Computed values

crystal, symmetry, system, theory, remark, highest optical phonon frequency at Γ [1/cm], lab value
Heusler VFe2Al, -, "biaxial ε∥ = -0.5%, (001) plane", DFT-PBEsol, without LO-TO splitting, 395, -
ordered Si0.5Ge0.25Sn0.25, "Pmm2, no. 25", "biaxial ε∥ = +3%, (001) plane", DFT (LDA), without LO-TO splitting, 421, -
Co2NiCu, "P21/m, no. 11", -, PET-OMat-S (machine-learned potential), without LO-TO splitting, 285, -
Ni4AgSn2Sb, "I4/mmm, no. 139", -, PET-OMat-S (machine-learned potential), without LO-TO splitting, 209, -
Y3Zn2In3, P-62m, -, SevenNet-l3i5 (machine-learned potential), without LO-TO splitting, 146, -
Ni4Sn3Sb, Cm, -, SevenNet-0 (machine-learned potential), without LO-TO splitting, 209, -
CoNiAg2, "P-6m2, no. 187", -, SevenNet-l3i5 (machine-learned potential), without LO-TO splitting, 235, -
ZrFeC2, "P4/nmm, no. 129", -, PET-OMat-S (machine-learned potential), without LO-TO splitting, 1019, -
Ca2TlGaN2, P4mm, -, SevenNet-0 (machine-learned potential), without LO-TO splitting, 566, -
Hf2TiNi4Ge4, "Immm, no. 71", -, MACE-MPA-0 (machine-learned potential), without LO-TO splitting, 282, -
C28H18N2O2, "P21/c, no. 14", at p = 4.5 GPa, MACE-MPA-0+D3(BJ) (machine-learned potential), doubtful: it relaxed to a cell whose proportions differ from the given one's by over 8%; without LO-TO splitting, 3283, "C28H18N2O2 (P21/c) at ambient pressure: highest zone-centre phonon 3376 cm⁻¹ (powder, infrared absorption in KBr)"
HgCdSTe, "R3m, no. 160", "biaxial ε∥ = +2%, (0001) plane", rev-vdW-DF2, without LO-TO splitting, 244, -
CdSnSe, R3m, -, SevenNet-0 (machine-learned potential), doubtful: it relaxed to a cell whose proportions differ from the given one's by over 8%; without LO-TO splitting, 209, -
Y8Pd, P-62m, -, SevenNet-l3i5 (machine-learned potential), without LO-TO splitting, 126, -
FePdNi, "C2/m, no. 12", -, EAM (force field), doubtful: it relaxed to a cell whose proportions differ from the given one's by over 8%; without LO-TO splitting, 255, -
V8CrRe, "C2/m, no. 12", -, MACE-MPA-0 (machine-learned potential), without LO-TO splitting, 288, -
ordered Ge0.2Si0.8C, "Cm, no. 8", -, GFN1-xTB (tight binding), without LO-TO splitting, 743, -
HfZr2C2, "Immm, no. 71", -, DFT-PBEsol, without LO-TO splitting, 600, -
ordered WSi1.5Ge0.5, "Amm2, no. 38", -, PET-OMAD-S (machine-learned potential), without LO-TO splitting, 402, -
ferrocene (C10H10Fe), "P21/c, no. 14", at p = 3 GPa, HSE06+D3(BJ), without LO-TO splitting, 3318, "C10H10Fe (P21/c) at ambient pressure: highest zone-centre phonon 3101 cm⁻¹ (single crystal, 295 K, ATR-FTIR)"
Mg3Zn3S4Se2, P3m1, -, PET-MAD-S 1.6 (machine-learned potential), without LO-TO splitting, 399, -
Ba2ZnWO6, "Fm-3m, no. 225", -, MACE-MPA-0 (machine-learned potential), without LO-TO splitting, 776, "highest zone-centre phonon 822 cm⁻¹ (powder, Raman)"
K2FeSe2, "Ibam, no. 72", -, DFT-PBEsol, without LO-TO splitting, 243, -
Mg4Au3Al, R-3m, -, SevenNet-l3i5 (machine-learned potential), without LO-TO splitting, 250, -